DFT results

Q: What does GGA-PBE give for trigonal PbGe<sub>2</sub>SiO<sub>8</sub> [P3, trigonal]?
A: The electron effective mass m* is 0.76 m_0.

Task: estimate the GFN1-xTB (tight binding) result for a nanosheet of Mo<sub>2</sub>S<sub>3</sub>Se (biaxial in-plane strain ε = +0.5%).
Answer: E(ε) − E(0) 0.517 meV atom⁻¹ and mean in-plane stress (σ<sub>xx</sub> + σ<sub>yy</sub>)/2 (negative in compression) 0.516 N/m

Q: What does HSE give for CuPt-type InGaAs<sub>2</sub> (-1% biaxial strain parallel to (0001))?
A: The calculated E<sub>gap</sub> is 0.24 eV.
Experiment gives Ga0.5In0.5As (alloy) a band gap of 0.8 eV (polycrystal, 100 K, direct, n = 5e16 to 2.5e18 cm-3, photoconductivity).

Q: What does GGA-PBE give for trigonal GeSi<sub>5</sub>C<sub>6</sub> [P31m, trigonal]?
A: The mass per unit volume is 3.664 g/cm3, the mean NN distance is 1.901 Å, the a-axis lattice constant is 5.398 Å, the lattice constant c is 5.120 Å and the ⟨d⟩ from the Ge site to its 4 NNs is 1.985 Å.

Task: estimate the optB86b-vdW result for orthorhombic WMo<sub>3</sub>S<sub>6</sub>Te<sub>2</sub> [Imm2, orthorhombic].
Answer: electron effective mass m* 0.53 m_0

Task: estimate the GGA-PBE result for tetragonal LaZnPO [P4/nmm, tetragonal] (-0.5% biaxial strain parallel to (100)).
Answer: lattice constant c 8.907 Å, mass per unit volume 5.740 g/cm3, mean NN distance 2.428 Å, minimum distance from O to its nearest neighbors 2.367 Å, d<sub>max</sub> from O to its first coordination shell 2.376 Å and out-of-plane strain normal to (100) 0.244 %
Experimentally, unstrained LaZnPO (P4/nmm) has a = 4.04, c = 8.908 Å (powder).

Task: estimate the rVV10 result for cubic PbZrO3 [Pm-3m].
Answer: Poisson's ratio (Voigt–Reuss–Hill average) 0.286, longitudinal acoustic velocity (polycrystalline average) 5.817 km s⁻¹, transverse acoustic velocity v<sub>T</sub> in polycrystalline form 3.182 km s⁻¹ and elastic Debye temperature θ<sub>D</sub> 430.5 K

Task: estimate the r²SCAN result for cubic Zn<sub>2</sub>MnSi [Fm-3m, cubic] (at 12 GPa) (remark: doubtful).
Answer: mean density of states in a window of roughly ±0.2 eV centred on E<sub>F</sub> 0.526 states/eV per atom and mean magnitude of the group velocity on the Fermi surface 6.915 10⁵ m/s

Task: estimate the GW (G₀W₀@PBE) result for trigonal BAl<sub>2</sub>N<sub>3</sub> [P3m1, trigonal].
Answer: calculated direct band gap 5.582 eV

Task: estimate the LDA result for rhombohedral Ti<sub>4</sub>Co<sub>7</sub>Ge<sub>3</sub>Si<sub>3</sub> [R3m, rhombohedral] (remark: doubtful: the average over energy may be far from the value at the Fermi level itself, and can even change the other way).
Answer: mean density of states in a window of roughly ±0.4 eV centred on E<sub>F</sub> 0.746 states/eV per atom

Q: What does r²SCAN give for orthorhombic WMo [Cmmm, orthorhombic]?
A: The mass per unit volume is 14.67 g/cm3, the mean NN distance is 2.739 Å, the a-axis lattice constant is 3.164 Å, the b-axis length is 4.477 Å, the lattice constant c is 4.471 Å and the shortest interatomic distance involving W is 2.739 Å.

Task: estimate the GGA-PBE result for TaVRe [Imma] (on the lattice of HfVRe).
Answer: mean density of states in a window of roughly ±0.2 eV centred on E<sub>F</sub> 0.921 states/eV per atom